Within DD-r2SCANH, rock salt MgSe (Fm-3m) (+1.2% uniaxial strain parallel to [001]) is found to have a calculated lowest direct band-gap energy E_dir of 4.229 eV. In experiments on unstrained MgSe (zincblende, F-43m), the band gap is 4.0 eV.

tetragonal RbAgSi2 (rubidium silver silicide) (P4/mmm) was studied in r2SCAN meta-GGA, where its m_h* (harmonic average over directions) equals 0.627 m_e.

Within EAM (force field), TiNi3 (Fmmm) is found to have a cell volume per atom of 12 Å^3/atom. Measurements on TiNi3 (P63/mmc) find a volume of 11.67 Å³/atom (diffraction).

Within DFT (PBEsol), monoclinic PbN3Cl (P2_1/m) is found to have a compression modulus of 47 GPa.

Within r2SCAN meta-GGA, tetragonal Na2RbPS4 (I-42m) is found to have a calculated lowest direct band-gap energy E_dir of 3.042 eV.

Hg2SeTe (Pmc21) was studied in HSE06 hybrid DFT, where its calculated bandgap equals 0.0 eV.

dhcp Pd (P6_3/mmc) was studied in optB88-vdW, where its cell volume per atom equals 15 Å^3/atom. As measured, Pd (Fm-3m) has a volume of 14.71 Å³/atom (diffraction).

GaPO4 (C2221) was studied in AM05, where its cell volume per atom equals 15 Å^3/atom. As measured, it has a volume of 13.89 Å³/atom (diffraction).

Within PET-MAD-S 1.6 (machine-learned potential), trigonal InAl2PAs2 (P3m1) (-1% uniaxial strain parallel to [0001]) is found to have a cell volume per atom of 24 Å^3/atom.

Within N12, tetragonal intermetallic Zr2Ga (I4/mmm) is found to have a heat of formation of -0.4 eV/atom. Measurements on Zr2Ga (I4/mcm) find a formation enthalpy of -160 kJ/mol (give or take 0.022, by direct synthesis calorimetry).

Within HSE06 hybrid DFT, cubic intermetallic WMo2Cr (F-43m) ((001) biaxial strain, ε = -1.5%) is found to have a calculated bandgap of 0.0 eV.

Within HSE06 hybrid DFT, thortveitite-type In2Si2O7 (-1% uniaxial strain parallel to [001]) is found to have a minimum optical phonon frequency ω_min at the Γ point (imaginary modes negative) of 109.6 cm-1.

Within r2SCAN+D3(BJ), monoclinic Li2BiSbSe4 (P2/m) is found to have an electron band mass of 0.21 m_e.

SnGeSe4 (C2/m) was studied in BEEF-vdW, where its minimum optical phonon frequency ω_min at the Γ point (imaginary modes negative) equals 66.17 cm-1.

Ti3Pt (Pm-3n) (+3% shear strain between [001] and [110]) was studied in EAM (force field), where its elastic strain energy equals 0.643 meV/atom and its tangential stress equals 0.402 GPa.

ZrTiPt2Si2 (P-4m2) (-1.6% biaxial strain in the (100) plane) was studied in B1WC, where its calculated bandgap equals 1.8 eV.